Within GGA-PBEsol, Mg3Y3PtCu2 [P-62m] is found to have a ΔHf of -0.4 eV per atom. Within r²SCAN+D3(BJ)-ATM, a phosphorus-on-nitrogen substitution (P_N) (site 1 of 5) in trigonal MoW3TaN5 [P3m1] (1 in 20) is found to have a DOS near EF (about ±0.4 eV) of 0.418 states/eV per atom. A lithium-on-copper substitution (Li_Cu) in tetragonal CuRh5Sc2B2 [P4/mbm] (1 in 4) was studied in HSE (remark: doubtful: it includes the strain energy of another functional's geometry), where its ΔE_sub equals -0.3 eV. tetragonal In2Ni3PdZr2 [P-4m2] was studied in N12, where its DOS near EF (about ±0.4 eV) equals 0.710 states/eV per atom. Measurements on InNbO4 (P2/c) find a volume of 11.96 Å³/atom (diffraction). monoclinic indium niobate (InNbO4) [P2/c] was studied in TM, where its atomic volume equals 12 Å3/atom. RbCl3 [P-1] was studied in PBE0-1/3, where its calculated maximum gap around the Fermi energy equals 5.442 eV and its calculated occupied-unoccupied gap equals 5.442 eV. A (101) film of Rh5Zn (about 10 Å thick ({331} on the underlying cubic axes)) was studied in r²SCAN, where its calculated electronic band gap equals 0.0 eV. Within r²SCAN+SOC, a (001)-oriented surface of monoclinic BiAlS2 [P2/c] (11.8 Å film) (remark: doubtful: it includes the strain energy of another functional's geometry) is found to have a specific surface energy of 0.3 J/m². trigonal Al2Si2P3Br3 [P31m] was studied in PET-OMAD-S+D3(BJ) (machine-learned potential) (remark: without LO-TO splitting), where its highest phonon wavenumber at q = 0 (without LO–TO splitting) equals 574 cm^-1. Within r²SCAN+SOC, a (11-20)-oriented surface of trigonal AlYMgGe2 [P3m1] (8.5 Å film) is found to have an IP of 3.9 eV. Within GGA-PBEsol, monoclinic Mo2Y2Ge2C [C2/m] is found to have a K0 of 140 GPa. Within HSE, a silicon-on-gallium substitution (Si_Ga) (next to 1 Au and 2 Ga) in monoclinic Ga4Au2Sc3 [C2/m] (1 in 16) is found to have a ΔE_sub of 0.3 eV. TiNiGe [P-62m] was studied in GGA-PBEsol, where its C33 equals 260.5 GPa, its C44 equals 114.9 GPa and its isotropic Poisson ratio (VRH) equals 0.288. Within SOGGA, a (100)-oriented surface of monoclinic MoNb6 [C2/m] (5.1 Å film) is found to have a DOS near EF (about ±0.2 eV) of 1.344 states/eV per atom. A (100)-oriented surface of tetragonal AlCuFe [P4/nmm] (5.8 Å film) was studied in SCAN+rVV10 (remark: doubtful: it includes the strain energy of another functional's geometry), where its specific surface energy equals 2.3 J/m². Within AM05+SOC, cubic La4Po3Te [Pm-3m] (remark: doubtful: it includes the strain energy of another functional's geometry) is found to have a ΔHf of -1.2 eV per atom. Within GGA-PBEsol, a (110)-oriented surface of monoclinic SnIn2 [C2/m] (8.4 Å film) is found to have a DOS near EF (about ±0.2 eV) of 0.436 states/eV per atom. A (11-20)-oriented surface of hexagonal BiSnSc4N2 [P-6m2] (5.0 Å film) was studied in DFT-LDA, where its DOS near EF (about ±0.2 eV) equals 0.945 states/eV per atom. tetragonal InAlCuAgTe4 [I-4] was studied in PET-OMat-S (machine-learned potential), where its K0 equals 43 GPa. A film with its surfaces parallel to the (110) planes of Zn2CuRu (about 8 Å thick, with Ag for the outermost Cu) was studied in MGGAC, where its DOS near EF (about ±0.2 eV) equals 0.455 states/eV per atom. Within MACE-MPA-0 (machine-learned potential), La2TiMn3B4 [C222] (remark: doubtful: the cell and its end members may not have kept one structure) is found to have a ΔH_mix relative to LaMn2B2 (I4/mmm) and LaTi2B2 (I4/mmm) of 22.45 meV atom⁻¹. Within HISS, a (0001)-oriented surface of hexagonal CmCl3 [P63/m] (4.1 Å film) is found to have an IP of 9.4 eV. Within r²SCAN, Cd substituting for Nb in δ′-NbN [P63/mmc] (1 in 18) is found to have a ΔE_sub of 4.7 eV. Within GGA-PBEsol, a (100)-oriented surface of tetragonal IrNbSr [P4/nmm] (6.8 Å film) is found to have a specific surface energy of 1.5 J/m².